Computed values

Compound & Symmetry & Case & Functional & Remark & Result & experiment \\
\hline
thulium manganite (TmMnO3) & Pnma & - & DFT (PBEsol) & - & density of electronic states g(E) within roughly 0.4 eV on either side of the Fermi level 1.349 states/eV per atom; degree of spin polarisation around EF -76.29 %; largest atomic spin magnetic moment 2.723 μB & ordered moment 3.75 μB (orthorhombic perovskite, for Mn, 2 K, neutron powder diffraction) \\
SnMoTe4 & P-6m2 & neutral Sn-on-Te antisite (next to 3 Sn), 24-atom cell & DFT (r2SCAN) & doubtful & density of electronic states g(E) within roughly 0.4 eV on either side of the Fermi level 0.298 states/eV per atom & - \\
MgRh2Si & Fm-3m & - & hybrid DFT (HSE06) & doubtful & density of electronic states g(E) within roughly 0.4 eV on either side of the Fermi level 0.219 states/eV per atom & - \\
YRh4NiGa2 & P4/mmm & V_Ga⁰ defect (8-fold site), 32-atom cell & DFT (PBEsol) & - & density of electronic states g(E) within roughly 0.4 eV on either side of the Fermi level 0.805 states/eV per atom; degree of spin polarisation around EF -21.49 %; net μ_spin per cell 6.355 μB; largest atomic spin magnetic moment 0.734 μB & - \\
SnPtS2Te2 & Imm2 & - & WC & - & density of electronic states g(E) within roughly 0.4 eV on either side of the Fermi level 0.249 states/eV per atom & - \\
CaNiGa6 & P4/mmm & - & r2SCAN+rVV10 & - & density of electronic states g(E) within roughly 0.4 eV on either side of the Fermi level 0.254 states/eV per atom & - \\
CrGaAl2 & I4/mmm & Ga_Cr⁰ defect, 32-atom cell & optB88-vdW & - & density of electronic states g(E) within roughly 0.4 eV on either side of the Fermi level 0.404 states/eV per atom; degree of spin polarisation around EF 4.96 %; net μ_spin per cell 3.005 μB; largest atomic spin magnetic moment 2.015 μB & - \\
V2W & I4/mmm & v_W⁰ defect, 27-atom cell & r2SCAN+D3(BJ)-ATM & - & density of electronic states g(E) within roughly 0.4 eV on either side of the Fermi level 1.219 states/eV per atom & - \\
Co5NiSe8 & I-4m2 & neutral Co vacancy (4-fold site), 28-atom cell & DFT (r2SCAN) & - & density of electronic states g(E) within roughly 0.4 eV on either side of the Fermi level 0.588 states/eV per atom & - \\
Zr3AlN & Cmcm & Ti substituting for Zr (14-fold site), 1 in 18 & r2SCAN+SOC & - & density of electronic states g(E) within roughly 0.4 eV on either side of the Fermi level 0.566 states/eV per atom & - \\
Ba2AgIn3Sn4 & C222 & Ga_Sn defect (site 1 of 3), 1 in 12 & DFT (r2SCAN) & - & density of electronic states g(E) within roughly 0.4 eV on either side of the Fermi level 0.300 states/eV per atom & - \\
Ba2IrO4 & I4/mmm & - & DFT (PBEsol) & - & density of electronic states g(E) within roughly 0.4 eV on either side of the Fermi level 0.472 states/eV per atom & - \\
Mg2HfIn & P4/mmm & Cd_In defect, 1 in 8 & N12 & - & density of electronic states g(E) within roughly 0.4 eV on either side of the Fermi level 0.461 states/eV per atom & - \\
A15 Cr3Ge & - & Ni_Ge defect, 1 in 8 & hybrid DFT (HSE06) & - & density of electronic states g(E) within roughly 0.4 eV on either side of the Fermi level 0.547 states/eV per atom & - \\
Co3CuS8 & R-3 & Ni_Co defect, 1 in 6 & DFT (r2SCAN) & - & density of electronic states g(E) within roughly 0.4 eV on either side of the Fermi level 0.347 states/eV per atom; degree of spin polarisation around EF 62.45 %; largest atomic spin magnetic moment 1.044 μB & - \\
IrIn3 & Pnma & - & SCAN+rVV10 & - & density of electronic states g(E) within roughly 0.4 eV on either side of the Fermi level 0.350 states/eV per atom & - \\